Ga2AlBSb4 (No. 111)
functional: r²SCAN
average volume per atom: 26.1 Å³ per atom

ordered LaZnAl0.5Ga0.5 (No. 8)
functional: N12
average volume per atom: 22.1 Å³ per atom

Mg4NiRh (No. 65), -1% equibiaxial strain in (010)
functional: HISS
average volume per atom: 16.6 Å³ per atom

CaCu5-type SrPt5, -1.2% equibiaxial strain in (10-10)
functional: WC
average volume per atom: 18.2 Å³ per atom
lab value: unstrained SrPt5 (P6/mmm): volume = 18.35 Å³/atom (diffraction)

ordered Sc0.5Ga0.5YN2 (No. 65)
functional: PBEsol
average volume per atom: 12.7 Å³ per atom

ordered AlP0.8Sb0.2 (No. 160)
functional: r²SCAN
average volume per atom: 22.1 Å³ per atom

full-Heusler Sr2AuBi
functional: PET-OMat-S (machine-learned potential)
average volume per atom: 32.3 Å³ per atom

VNbMoP3 (No. 146)
functional: PET-MAD-S 1.6 (machine-learned potential)
average volume per atom: 14.5 Å³ per atom

HfV3Ga2C2 (No. 156)
functional: rev-vdW-DF2
average volume per atom: 13.0 Å³ per atom

InGa3PSb3 (P3m1), +1% uniaxial strain along [0001]
functional: r2SCAN+rVV10
average volume per atom: 27.9 Å³ per atom

In4NP2As (R3m), at 4 GPa
functional: r²SCAN
average volume per atom: 22.6 Å³ per atom

LaCuSb (No. 194)
functional: PBEsol
average volume per atom: 23.8 Å³ per atom

SnSiO4 (I-4), +3% biaxial strain in the (001) plane
functional: MACE-MPA-0 (machine-learned potential)
average volume per atom: 19.1 Å³ per atom

InGe2 (No. 12)
functional: vdW-DF-cx
average volume per atom: 21.4 Å³ per atom

LiHgI3 (No. 12)
functional: PET-OMat-S (machine-learned potential)
average volume per atom: 37.7 Å³ per atom

Mg2CdZnTe4 (I-42m)
functional: PET-OMAD-S+D3(BJ) (machine-learned potential)
average volume per atom: 30.9 Å³ per atom

LaYTl2Te3S (No. 6)
functional: PBEsol
average volume per atom: 32.9 Å³ per atom

RbHS (No. 11)
functional: PET-OMat-S (machine-learned potential)
average volume per atom: 27.7 Å³ per atom

RhPI2 (P3m1)
functional: LDA
average volume per atom: 24.3 Å³ per atom

rock-salt PbSe (No. 225)
functional: r2SCAN+rVV10
average volume per atom: 28.9 Å³ per atom
lab value: volume = 28.45 Å³/atom (120 K, diffraction)

Nb8CuAg3 (No. 107)
functional: PBEsol
average volume per atom: 16.9 Å³ per atom

SrZnO2 (P4/mmm)
functional: MS-PBEl
average volume per atom: 14.3 Å³ per atom
lab value: SrZnO2 (Pnma): volume = 13.90 Å³/atom (diffraction)

Ni2Te (No. 194)
functional: r²SCAN
average volume per atom: 15.5 Å³ per atom

β-Al2TiO5 (No. 63), -0.75% equibiaxial strain in (100)
functional: rigid-ion Morse (force field)
remark: doubtful: it relaxed to a cell whose proportions differ from the given one's by over 8%
average volume per atom: 10.1 Å³ per atom

GeO (No. 129)
functional: rVV10
average volume per atom: 15.0 Å³ per atom

Ti6MoWGe4 (C2/m)
functional: r²SCAN
average volume per atom: 15.5 Å³ per atom

In2Al2NP3 (Pmm2), +3% uniaxial strain along [010]
functional: rVV10
average volume per atom: 20.9 Å³ per atom

ordered ZnS0.4Se0.2Te0.4 (No. 12)
functional: PBEsol
average volume per atom: 19.2 Å³ per atom

ordered Ga0.25Al0.75As0.25Sb0.75 (No. 156)
functional: r²SCAN
average volume per atom: 27.8 Å³ per atom

LiNbOsSn (No. 216)
functional: LAK
average volume per atom: 16.3 Å³ per atom

BiAlF6 (No. 148), at 8 gigapascals
functional: r²SCAN
average volume per atom: 11.7 Å³ per atom

Cu2ZnSnSe4 (No. 121), -1% equibiaxial strain in (110)
functional: PET-OMAD-S (machine-learned potential)
average volume per atom: 22.4 Å³ per atom
lab value: unstrained Cu2ZnSnSe4 (I-42m): volume = 22.93 Å³/atom (diffraction)